First-principles data

We ran PBEsol on cubic BaSnO3 (uniaxially strained by -1% along [001]) and found that its volume is 14.0 Å³/atom. When unstrained BaSnO3 (Pm-3m) is measured, the volume is 13.87 Å³/atom (diffraction).
When PbAl2SnO6 [P-3m1] is calculated with LDA (remark: doubtful: it includes the strain energy of another functional's geometry), the formation energy is -2.24 eV/atom.
When CoRuNi2Ge4 [Pm] is calculated with PET-OMat-S (machine-learned potential), the lowest optical phonon at the zone centre (negative if imaginary) is 98.27 cm⁻¹.
When monoclinic HfPtS4 [#10] (ε_biax = +1% in the (100) plane) is calculated with GLLB-SC, the calculated smallest direct gap is 1.417 eV.
We ran PBEsol on a sheet of InSbTe2Se (on the lattice of BiSbTe2Se) (remark: doubtful) and found that its electron affinity is 5.15 eV.
When tetragonal PbZn4Se5 [#139] (at 6 GPa) is calculated with PBE, the density of states within about 0.2 eV of the Fermi level is 0.188 states/eV per atom.
When rhombohedral CdZnSe2 [#160] is calculated with LAK, the volume is 27.0 Å³/atom.
We ran r2SCAN on tetragonal CaPbHf2O6 [#123] and found that its calculated band gap is 3.50 eV.
When LaInSc2O6 [R3] (on the lattice of LaYSc2O6) is calculated with RPBE, the calculated smallest direct gap is 2.854 eV.
When zinc-blende GeC [F-43m] (-1% biaxial strain in the (001) plane) is calculated with HSE06@PBE, the calculated band gap is 2.30 eV.
When Sr2ZrTiO6 [P4/mmm] (at 12 GPa) is calculated with PBEsol, the calculated band gap is 2.46 eV.
When orthorhombic NbCl5 [#63] is calculated with PBE+D3(BJ), the energy relative to the I4/m structure is 336.6 meV/atom.